DFT results

Sr₂Re₆S₁₁ (#167) by r²SCAN => magnitude of the Re quadrupole coupling constant 450 MHz, highest NQR transition frequency for Re 129 MHz
NiPd₅Se₈ (#216) by r²SCAN => bare intraband plasma frequency ħω_p 2.94 eV, lowest-energy plasmon 19.18 eV, Q_LSP (−ε′/ε″) at 633 nm 0.49, solar absorptance of an opaque sample 40 %, T_vis of a 10 nm film 33 %, ⟨ε_2^inter⟩ (800–2500 nm) 39
LaY₂AlO (#123) by r²SCAN => C11 141 GPa, C12 66.6 GPa, C13 38.4 GPa, C33 153 GPa, C44 37.6 GPa, C66 61.9 GPa
monoclinic Co₃Se₄ by r²SCAN => mean Bader effective charge Q_B of Co 0.63 e, mean Bader effective charge Q_B of Se -0.47 e
K₂LiTiAs₂ (#72) by r2SCAN+rVV10 => nearest-neighbour bond length d(Ti–As) 2.55 angstrom, nearest-neighbour bond length d(Li–As) 2.72 angstrom, nearest-neighbour bond length d(K–Li) 3.39 angstrom
Fr₂GaAlSe₄ (#5) by r2SCAN+rVV10 shifted to the HSE06 gap => direct optical absorption onset E_onset at 1 μm⁻¹ 3.81 eV, calculated energy difference ΔE (absorption onset minus band gap) 0.38 eV, direct optical absorption onset E_onset at 10 μm⁻¹ 4.18 eV, absorption coefficient at 589 nm from direct transitions 0.00 per μm, theoretical maximum power conversion efficiency of a 0.5 μm thick solar cell from direct absorption 0.3 %
LaRh3Zn2 (P6/mmm) by r²SCAN => 5d-projected electron count per La site in the occupied bands 2.2, La 5d-band center vs. E_F (occupied states) -2.65 eV, 4f-projected electron count per La site in the occupied bands 0.2, La 4f-band center vs. E_F (occupied states) -1.62 eV, 4d-projected electron count per Rh site in the occupied bands 8.5, Rh 4d-band center vs. E_F (occupied states) -2.06 eV
PbMgSi₂O₆ (#15) by r2SCAN shifted to the HSE06 gap => direct optical absorption onset E_onset at 1 μm⁻¹ 5.20 eV, calculated energy difference ΔE (absorption onset minus band gap) 0.04 eV, direct optical absorption onset E_onset at 10 μm⁻¹ 5.86 eV, absorption coefficient at 589 nm from direct transitions 0.00 per μm, theoretical maximum power conversion efficiency of a 0.5 μm thick solar cell from direct absorption 0.0 %
trigonal Te by HSE06 => calculated direct gap E_g^dir 0.64 eV, calculated fundamental gap including spin–orbit effects 0.38 eV, calculated E_g^dir (with SOC) 0.38 eV; vs measured: band gap 0.32 eV, band gap 0.32 eV (trigonal, quoted from earlier literature)
UTi3S8 (C2/m) by r2SCAN+rVV10 => heat of formation -1.5 eV atom⁻¹
K₂NpTaO₆ (#225) by r²SCAN => abs(m_spin) on Np (SOC) 1.68 μB
BiMgF5 (C2/c) by r²SCAN => volume per atom 15 Å³ per atom
Cs₂TlMoCl₆ (#225) by r2SCAN+U+rVV10 => valence-band separation E_v1 − E_v2 within the VBM spin channel 0.00 eV
ErPS₄ (#142) by HSE06 (remark: 4f levels left out) => calculated direct gap E_g^dir 3.22 eV
LaPdCuAl₂ (#129) by r²SCAN => electronic density of states at the Fermi level N(E_F) 0.67 per eV per atom
YAg₆Al₆ (#71) by r²SCAN => heat of formation -0.2 eV atom⁻¹